Sc$_2$MgS$_3$ [No. 139] by r²SCAN -> B$_0$ 95 GPa
PbZr$_2$C MAX phase, spin-orbit: if heavy by the Boltzmann equation for a metal (on r2SCAN's electron-phonon coupling, with PBEsol's spin-orbit correction) -> ρ$_{ph}$(300 K) 21.54 micro-ohm cm, phonon-limited resistivity at 300 K along the most conductive direction (r2SCAN, with any spin-orbit correction) 15.81 micro-ohm cm, ratio of worst-direction to best-direction resistivity in r2SCAN, after any SOC correction 4.94, electron mean free path λ at 300 K (r2SCAN, with any SOC correction) 7.2 nm, τ$_{Drude}$ (300 K, r2SCAN, SOC-corrected where applicable) 10.4 fs, line resistivity at 8 nm linewidth and 300 K (square cross-section, r2SCAN with any spin-orbit coupling correction) 25.2 micro-ohm cm
Mg$_3$SiO$_5$ [No. 186] by r²SCAN -> magnetization M 0.00 μB per atom
Ca$_4$Se$_3$ [No. 221] by r2SCAN+rVV10 -> volume per atom 28.9 Å³ per atom
L12 Rh$_3$Sc by r²SCAN -> B$_0$ 205 GPa
ordered Hf$_{0.375}$Zr$_{0.625}$N [No. 187] by r²SCAN -> B$_0$ 267 GPa
Zr$_2$Y$_3$Sb$_3$ [No. 123], spin-orbit: if heavy by the Boltzmann equation for a metal (on r2SCAN's electron-phonon coupling, with PBEsol's spin-orbit correction) -> intrinsic (phonon-limited) resistivity ρ$_e$-ph at T = 300 K (r²SCAN plus SOC correction, if any) 44.49 micro-ohm cm, phonon-limited resistivity along the most conductive direction at 300 K 33.00 micro-ohm cm, electrical resistivity anisotropy ratio (max/min) 4.45, electron mean free path λ at 300 K (r2SCAN, with any SOC correction) 6.1 nm, τ$_{Drude}$ (300 K, r2SCAN, SOC-corrected where applicable) 12.7 fs, line resistivity at 8 nm linewidth and 300 K (square cross-section, r2SCAN with any spin-orbit coupling correction) 53.1 micro-ohm cm
Pt2S3 [R-3m] by the Boltzmann equation for a metal (r2SCAN, scaled by Ziman's formula, with PBEsol's spin-orbit correction) -> phonon-limited resistivity at 77 K from the Ziman formula (r2SCAN, including any spin-orbit correction) 11.25 micro-ohm cm
Ga$_6$AgCa [No. 123] by r²SCAN -> magnetization M 0.00 μB per atom
Au$_2$Ti$_5$C$_3$ [No. 166] by r²SCAN -> volume per atom 13.1 Å³ per atom
Ga$_3$BN$_4$ [No. 8] by r2SCANh -> magnetization M 0.00 μB per atom
GaIrTi$_6$(201) slab [No. 200] by LDA -> E$_{surf}$ 2.38 J/m2
Ho$_3$Sr$_2$Se$_6$ [No. 12] by r²SCAN -> minimum over directions of the r2SCAN phonon-limited resistivity ρ at 300 K 35.02 micro-ohm cm
PtSc$_3$Si$_3$(201) slab [No. 62] by r²SCAN -> workfunction 3.65 eV
Ga$_6$Mn$_2$Hf$_3$ [No. 59] by r2SCAN+DMFT at 600 K with a fixed double counting, paramagnetic, with an assumed rate for phonons -> electrical resistivity at 600 K from dynamical mean-field theory 178 micro-ohm cm, DMFT Seebeck coefficient at 600 K 0.8 μV/K
Co$_4$Tc$_3$Si [No. 139] by r²SCAN -> magnetization M 0.00 μB per atom
Ti3P-type Nb3Si [P42/n] by r²SCAN -> bandwidth of hyperbolic dispersion 0.00 eV, C*$_{ab}$ 2, lightness L* 80, color coordinate a* 1, b* 2, minimum plasma frequency over polarization directions 1.96 eV
Sn$_4$SrO$_9$ [No. 150] by HSE06 -> formation enthalpy -1.73 eV/atom
NiSbO$_4$ [No. 109] by r²SCAN -> volume per atom 10.5 Å³ per atom
Re4As5S4 [F-43m] by r2SCAN, for the best-conducting or the mean polarisation -> threshold energy for interband transitions to give ε″ = 1 (most conductive or averaged polarisation) 0.39 eV
VNiO$_4$ [No. 12] by r²SCAN -> volume per atom 10.9 Å³ per atom
TiSmO$_3$Cl [No. 12] by HSE06 -> electronic part of the relative permittivity (ε$_{el}$) 4.00, lowest zone-centre optical mode frequency 59 cm-1, highest zone-centre phonon wavenumber with the longitudinal-optical (LO) correction 822 cm-1
BeZnTe$_2$ [No. 122], temperature: 900, bands: hse06, carriers: electrons, doping: 19 by phonons at Γ and the response to a field (r2SCAN+rVV10) -> total (electronic + ionic) dielectric constant passed to AMSET 9.4, effective polar optical phonon energy 31 meV
Pt$_2$Fe [No. 141] by r²SCAN -> volume per atom 14.4 Å³ per atom
GaFeTa$_4$ [No. 124] by Meep, on r2SCAN -> wire-grid polarisation extinction ratio for 248 nm light 34.2 dB, WGP transmission T (λ = 248 nm) 45 %
Sc$_4$SbTe$_4$ [No. 12] by r2SCAN+rVV10, with independent particles -> imaginary refractive index k of the film at 193 nm 1.70, optical constant n of the film at a wavelength of 193 nm 1.77
MoSc$_3$O$_6$ [No. 148] by r2SCAN+U (remark: without scattering by spins) -> BTE-calculated LTC along the a axis at 300 K using r2SCAN+U 12.31 W/(m·K), lattice contribution to the thermal conductivity along b at 300 K (Peierls–Boltzmann equation, r2SCAN with a Hubbard U correction) 12.31 W/(m·K), c-axis lattice thermal conductivity at 300 K from the Boltzmann transport equation with r2SCAN+U 12.92 W/(m·K), largest principal value of the r2SCAN+U BTE lattice thermal conductivity tensor at 300 K 12.92 W/(m·K), r2SCAN+U BTE mean phonon thermal conductivity at 300 K neglecting phonon-isotope scattering 12.67 W/(m·K)
Zr$_2$PbO$_2$ [No. 139] by HSE06 -> magnetization M 0.00 μB per atom
AlScMgO$_4$ [No. 10], temperature: 300 by r²SCAN -> κ$_{ph}$ ∥ c (300 K, BTE, r2SCAN) 11.40 W/(m·K) [experimental value: AlScMgO4 (R-3m): thermal conductivity 6.2 W/(m K) (295 K, dc heated bar)]
NiTmSi$_2$ [No. 63] by isotropic Eliashberg theory in r2SCAN -> T$_c$ from the isotropic Eliashberg equations using r2SCAN with any SOC correction applied 0.3 K
delafossite copper indium oxide by r2SCAN+U -> magnetization M 0.00 μB per atom
Sn$_4$Fe [No. 123] by r²SCAN -> volumetric mass density 7.29 g/cc, energy relative to the most stable decomposition products 136 meV per atom, cohesive energy of the solid 3.41 eV/atom, N(E$_F$) 0.35 per eV per atom